DFT results

r2SCAN+rVV10 run on hexagonal SnSTe in P-6m2, no. 187 finished: calculated bandgap energy = 0.0 eV
WC run on B19 MoRh, +2.4% uniaxial strain parallel to [100] finished: calculated bandgap energy = 0.0 eV [expt.: unstrained MoRh (phase not stated): band gap = 0 eV (a metal, no gap)]
HSE06+D3(BJ) run on triclinic C12H16NiO2Se8 in P-1, no. 2 (remark: doubtful: it relaxed to a cell whose proportions differ from the given one's by over 8%) finished: volume per atom = 13 Å³ per atom
r2SCAN meta-GGA run on hexagonal Mg3Ni2PdGa3 in P-6, no. 174, under uniaxial strain of +2% in the [11-20] direction, other dimensions fixed (remark: doubtful) finished: strain energy = 2.897 meV per atom
HSE06 hybrid DFT run on monoclinic GaB4AsSb4 in Cm, no. 8, -1.2% biaxial strain parallel to (001) finished: calculated smallest direct gap = 0.701 eV
PET-OMAD-S (machine-learned potential) run on cubic InBi in Fm-3m, no. 225 (remark: without LO-TO splitting) finished: highest-frequency Γ mode without LO–TO splitting = 91 cm^-1
rMS-RPBEl run on trigonal Hf4Ga2GeC in P-3m1, no. 164 (remark: doubtful: it includes the strain energy of another functional's geometry) finished: heat of formation = -0.5 eV per atom
DFT (PBEsol) run on tetragonal Al5MoRh4 in P4/mmm, no. 123 finished: net magnetic moment μ = 0.1 μ_B/atom
HSE06 hybrid DFT run on monoclinic In2Al4AsPSb4 in Cm, no. 8, [001]–[010] shear strain: +3.38% finished: calculated bandgap energy = 0.2 eV
r2SCAN0 run on orthorhombic LiCuZnHfS4 in P222, no. 16, +1% uniaxial strain parallel to [010] finished: calculated smallest direct gap = 3.621 eV
DFT (PBEsol) run on tetragonal Ti2Fe in I4/mmm, no. 139 finished: heat of formation = -0.3 eV per atom
DFT (PBEsol) run on tetragonal Y3Rh2Pt in P4/mmm, no. 123, in the Sc3Rh2Pt lattice finished: arithmetic mean of the Voigt and Reuss shear moduli = 42.79 GPa, E_VRH = 121.1 GPa, single-crystal elastic constant C11 = 285.6 GPa, single-crystal elastic constant C12 = 210.1 GPa, single-crystal elastic constant C13 = 229.4 GPa, single-crystal elastic constant C33 = 240.4 GPa
r2SCAN+rVV10 run on triclinic Ag2Mo2O7, +2% biaxial strain parallel to (100) (remark: doubtful) finished: orientationally averaged effective hole mass (harmonic average) = 2.028 m_e
r2SCAN meta-GGA run on cubic NbRh3B in Pm-3m, no. 221 finished: electronic DOS in a window of about ±0.2 eV centered on the Fermi energy = 1.237 states/eV per atom, arithmetic mean of the Voigt and Reuss shear moduli = 56.38 GPa, E_VRH = 157.4 GPa, single-crystal elastic constant C11 = 413.4 GPa, single-crystal elastic constant C12 = 171.5 GPa, single-crystal elastic constant C44 = 31.91 GPa
SCAN run on trigonal TaTi2SiC4 in P3m1, no. 156 (remark: doubtful: it includes the strain energy of another functional's geometry) finished: heat of formation = -0.2 eV per atom
MACE-MPA-0 (machine-learned potential) run on Rb3RhO4 in I4/mmm (remark: without LO-TO splitting) finished: highest-frequency Γ mode without LO–TO splitting = 676 cm^-1
DFT-LDA run on hexagonal Al in P6/mmm, no. 191 (remark: doubtful) finished: average electron speed at the Fermi level = 13.82 10⁵ m/s
DFT (PBEsol) run on monoclinic RbTlIn2ICl3 in Pm, no. 6 finished: a-axis lattice constant = 8.067 angstrom, lattice parameter b = 4.540 angstrom, unit-cell parameter c = 8.101 angstrom, theoretical density = 4.451 g/cm3, ⟨dNN⟩ = 3.015 angstrom, β (conventional cell) = 108.8 deg
r2SCAN+D3(BJ) run on C4H5N3Se5 in P-1 finished: heat of formation = 0.2 eV per atom
HSE06@PBE run on tetragonal ZnCN2 in I-42d, no. 122 finished: calculated bandgap energy = 4.9 eV [expt.: band gap = 4.32 eV (indirect gap)]
MACE-MPA-0 (machine-learned potential) run on monoclinic K2NaAg3C6 in C2/m, no. 12 finished: arithmetic mean of the Voigt and Reuss shear moduli = 17.99 GPa, E_VRH = 46.16 GPa, ν_VRH = 0.283, longitudinal sound speed in the polycrystalline material = 4.502 km s⁻¹, vt (polycrystal) = 2.478 km s⁻¹, θD^el = 287.2 K
r2SCAN meta-GGA run on monoclinic ZnInGeAs3 in Cm, no. 8, +1.5% biaxial strain parallel to (001) finished: electronic DOS in a window of about ±0.2 eV centered on the Fermi energy = 0.018 states/eV per atom, strain energy = 3.797 meV per atom, mean in-plane stress (negative in compression) = 1.657 GPa
PET-MAD-S 1.6 (machine-learned potential) run on orthorhombic Nb3InN in Cmcm, no. 63 finished: min. optical phonon freq. at Γ (imag. as negative) = 75.44 cm^-1
DFT (PBEsol) run on RuCo3Si8 in Cmmm finished: electronic DOS in a window of about ±0.4 eV centered on the Fermi energy = 0.411 states/eV per atom
SCAN0 run on monoclinic AsSe in P2_1/c, no. 14 finished: calculated smallest direct gap = 2.947 eV
r2SCAN meta-GGA run on monoclinic ordered Hf0.25Zr0.25Ti0.5Si2 in Pm, no. 6, biaxially strained by +1.6% in the (100) plane, cell otherwise fixed finished: electronic DOS in a window of about ±0.4 eV centered on the Fermi energy = 0.274 states/eV per atom, strain energy = 7.320 meV per atom, mean in-plane stress (negative in compression) = 4.775 GPa
PET-OMAD-S (machine-learned potential) run on rhombohedral ordered In0.5Ga0.25Al0.25P in R3m, no. 160, -0.8% biaxial strain parallel to (0001) finished: volume per atom = 23 Å³ per atom
r2SCAN+D4+SOC run on triclinic C6H6N2O2Te in P-1, no. 2, at 0.5 GPa finished: orientationally averaged effective hole mass (harmonic average) = 2.051 m_e
PET-OMat-S (machine-learned potential) run on Ni3Zn2Sn in P-3m1 finished: heat of formation = -0.2 eV per atom
DFT-LDA run on CoPt6In in P4/mmm, +1% biaxial strain in the (001) plane (remark: not the ground state) finished: electronic DOS in a window of about ±0.2 eV centered on the Fermi energy = 1.263 states/eV per atom, spin polarisation in the vicinity of the Fermi level = -29.64 %, largest atomic spin magnetic moment = 1.902 μ_B, strain energy = 2.273 meV per atom, mean in-plane stress (negative in compression) = 2.356 GPa
r2SCAN meta-GGA run on Nb2Mo2Cr6CoNi in P2/m finished: heat of formation = 0.2 eV per atom
DFT (PBEsol) run on orthorhombic Sr2SnSb2 in Cmc2_1, no. 36 (remark: without LO-TO splitting) finished: highest-frequency Γ mode without LO–TO splitting = 155 cm^-1